DFT-PBEsol run on CrB-type CaSi (Cmcm), -1% axial strain in the [100] direction finished: volume per atom = 22.9 Å³/atom; vs measured: unstrained CaSi (Cmcm): volume 24.22 Å³/atom (diffraction)
DFT-r2SCAN run on LiIBr2 (P63/mmc), -1% uniaxial strain along [1-100] (remark: without LO-TO splitting) finished: highest phonon wavenumber at q = 0 (without LO–TO splitting) = 259 cm-1
r2SCAN+SOC run on ScCuOS (P4/nmm), at 5 GPa finished: volume per atom = 13.0 Å³/atom
DFT-r2SCAN run on foordite (SnNb2O6), under biaxial strain of -3% in the (001) plane finished: static dielectric constant κ = 75.1
PBEsol+SOC run on TaAu2 intermetallic (P6/mmm) finished: θD from the mean sound velocity = 256.6 K
DFT-r2SCAN run on Nb2AlMo intermetallic (P4/mmm) finished: volumetric mass density = 7.614 g/cc, mean NN distance = 2.790 angstrom, a = 3.328 angstrom, unit-cell edge length c = 6.079 angstrom, average distance from the Al site to its 8 nearest neighbors = 2.824 angstrom
vdW-DF-cx+U run on barium scandium ruthenium oxide (Ba2ScRuO6) (R-3m), constrained to the Ba2LaRuO6 lattice finished: maximum local spin moment = 1.866 μ_B; vs measured: unstrained Ba2ScRuO6 (Fm-3m): ordered moment 2.04 μB (for Ru, 3 K, neutron powder diffraction)
DFT-r2SCAN run on scandium gallium aluminum nitride (ScGaAlN3) (P3m1), +1% axial strain in the [1-100] direction finished: volume per atom = 9.8 Å³/atom
DFT-PBEsol run on SiGe (R3), at 2.5 GPa finished: volume per atom = 18.7 Å³/atom
SCAN run on AlVO4 (Cmcm) (remark: doubtful: it includes the strain energy of another functional's geometry) finished: formation enthalpy = -2.89 eV atom⁻¹
DFT-PBEsol run on MgCdZnO3 (Cm) finished: G_VRH = 32.25 GPa, E_VRH = 88.88 GPa, Poisson's ratio (Hill) = 0.378, polycrystalline longitudinal sound velocity = 5.571 km s⁻¹, transverse sound velocity vt of the polycrystalline aggregate = 2.469 km s⁻¹
DFT-r2SCAN run on Hf2TiZr6Ag3 (Cmmm), +1.5% biaxial strain in the (001) plane finished: min. optical phonon freq. at Γ (imag. as negative) = 79.22 cm-1